Simulation summary

Crystal & Symmetry & Case & experiment & Functional & Remark & Result \\
\hline
rubidium niobium oxide (RbNbO$_3$) & No. 38 & on the lattice of KNbO3 & - & DFT-PBEsol & - & average distance from each atom to its closest neighbor 2.084 angstrom; Rb-site bond length averaged over the 12 nearest neighbours 2.831 angstrom \\
tetragonal HfO$_2$ & - & - & HfO2 (phase not stated): band gap = 6.0 eV (gate oxide) & DFT-HSE06 & - & theoretical bandgap 6.23 eV \\
CoPtAl$_2$ intermetallic & No. 10 & +2.25% shear strain between [100] and [010] & - & DFT-PBEsol & - & average distance from each atom to its closest neighbor 2.498 angstrom; shortest Al–neighbor distance in the first coordination shell 2.476 angstrom; distance from aluminum to the furthest atom in its first coordination sphere 3.046 angstrom \\
TiSi$_2$C$_3$ & No. 119 & -1% biaxial strain in the (001) plane & - & DFT-PBE & - & lattice constant a 3.133 angstrom; c lattice constant 13.78 angstrom; calculated density 3.439 g cm⁻³; average distance from each atom to its closest neighbor 1.919 angstrom; shortest Ti–neighbor distance in the first coordination shell 2.023 angstrom; distance from titanium to the furthest atom in its first coordination sphere 2.023 angstrom \\
SnGe4Te5 & I4/mmm & - & - & DFT-PBE & doubtful: the gap is so narrow that the bands may be inverted & hole effective mass m$_h$* harmonically averaged over directions 0.032 mₑ \\
Sb$_2$S$_3$ & No. 12 & +3% biaxial strain in the (001) plane & unstrained Sb2S3 (orthorhombic stibnite, Pnma): band gap = 1.7 eV (single crystal, optical absorption) & PBE0@PBE & - & theoretical bandgap 1.71 eV \\
R8 Ge & No. 148 & - & - & revPBE & - & density of states within about 0.2 eV of the Fermi energy 0.147 states/eV per atom \\
PtOTe & No. 156 & - & - & DFT-PBEsol & doubtful: it includes the strain energy of another functional's geometry & enthalpy of formation -0.22 eV per atom \\
yttrium scandium tantalum oxide (YScTa$_2$O$_8$) & No. 3 & +1% biaxial strain in the (001) plane & - & GW (G₀W₀@PBE) & - & theoretical E$_g$ (direct) 5.961 eV \\
CaF2-type NiSi$_2$ & - & - & - & DFT-PBEsol & - & elastic stiffness coefficient c$_{44}$ 76.35 GPa; Poisson's ratio (Hill) 0.351; polycrystalline longitudinal sound velocity 6.871 km/s; aggregate shear-wave velocity V$_S$ 3.290 km/s; Debye temperature from elastic constants 468.0 K \\
barium strontium ruthenium oxide (BaSrRu$_2$O$_6$) & No. 225 & -0.5% biaxial strain in the (111) plane & - & DFT-PBEsol & - & density of states within about 0.2 eV of the Fermi energy 0.540 states/eV per atom; spin polarization P close to the Fermi level 7.57 %; largest local spin magnetic moment μ$_{spin}$ 0.812 μB; strain-induced change in total energy 0.755 meV/atom; average in-plane stress (σ$_{xx}$ + σ$_{yy}$)/2 (tensile > 0) -1.555 GPa \\
barium strontium titanium oxide (Ba$_2$SrTi$_3$O$_9$) & No. 99 & - & - & DFT-PBEsol & - & hole effective mass m$_h$* harmonically averaged over directions 1.225 mₑ \\